DFT results

We ran PBEsol on Mg4H7F in Amm2 (-1.5% uniaxial strain along [010]) (remark: without LO-TO splitting) and found that its highest optical phonon frequency at Γ is 1498 cm⁻¹.
When Hf2Ti2C3N in R-3m (+2% biaxial strain in the (0001) plane) is calculated with PET-OMat-S (machine-learned potential), the average volume per atom is 11.6 Å^3/atom.
We ran optB88-vdW on SnAuLi2 in F-43m (at 4.5 GPa) and found that its DOS within ~0.2 eV of EF is 0.246 states/eV per atom and its Fermi velocity averaged over the Fermi surface is 10.74 10⁵ m/s.
When ceria (ceric oxide) in Fm-3m (+1% biaxial strain in the (111) plane) is calculated with MS2 (remark: doubtful), the CBM effective mass is 3.35 mₑ.
We ran LDA (VWN) on AlCoIrTi in Pmmm and found that its DOS within ~0.2 eV of EF is 0.659 states/eV per atom, its Fermi velocity averaged over the Fermi surface is 2.889 10⁵ m/s, its spin polarization near the Fermi level is 10.04 % and its largest single-site spin moment (m_max) is 0.606 Bohr magnetons.
When NbZrPbBaO6 in P4mm is calculated with PBE, the formation energy is -2.63 eV/atom.
We ran LDA on HTaO3 in R-3c (at 4 GPa) and found that its average volume per atom is 8.5 Å^3/atom.
We ran PBEsol on ordered AlP0.5Sb0.5 in R3m (-2.4% biaxial strain in the (11-20) plane) and found that its lowest ω_opt(Γ) (< 0 if imaginary) is 59.48 cm⁻¹.
When a sheet of BiGaSe2Te (on the lattice of BiSbSe2Te) is calculated with PBEsol (remark: doubtful), the electron affinity is 5.50 eV.
We ran PBE on PtRhCo2 in P3m1 and found that its average volume per atom is 13.2 Å^3/atom.
We ran PBE on CuAu-ordered Ga2AsSb in P-4m2 (+3% uniaxial strain along [001]) (remark: doubtful) and found that its stress along the uniaxial loading direction (positive for tension) is 1.986 GPa.
We ran CHGNet 0.3.0+D3(BJ) (machine-learned potential) on HfSnSi2O8 in Pm (+3% biaxial strain in the (001) plane) and found that its strain energy Es is 15.30 meV/atom and its average in-plane stress (σxx + σyy)/2 (tensile > 0) is 8.294 GPa.
When VNb2Ta3N6 in P-6 (+1% uniaxial strain along [0001]) is calculated with PBE, the average volume per atom is 11.3 Å^3/atom.
We ran SevenNet-l3i5 (machine-learned potential) on sodium octafluoroprotactinate in I4/mmm (+2.4% uniaxial strain along [001]) and found that its average volume per atom is 14.2 Å^3/atom. In the lab, unstrained Na3PaF8 (I4/mmm) shows a volume of 13.38 Å³/atom (100 K, diffraction).
We ran r2SCAN+rVV10 on RuHf2Sr3O9 in P4/mmm (on the lattice of Sr3Ti2RuO9) and found that its DOS within ~0.4 eV of EF is 0.115 states/eV per atom, its spin polarization near the Fermi level is -71.11 % and its largest single-site spin moment (m_max) is 1.450 Bohr magnetons.
When SnHfO3 in Pm-3m (at 6 GPa) is calculated with GLLB-SC, the calculated Eg (direct) is 3.425 eV.